DFT results

Calculations on Bi2O2Te (#139) with LAK yield a volume per atom of 21.4 A^3/atom.

Measurements on O3SrTi (Pm-3m) find a volume of 11.85 Å³/atom (diffraction). With rigid-ion Morse (force field), we obtain for O3SrTi (#167) (remark: doubtful) a volume per atom of 12.1 A^3/atom.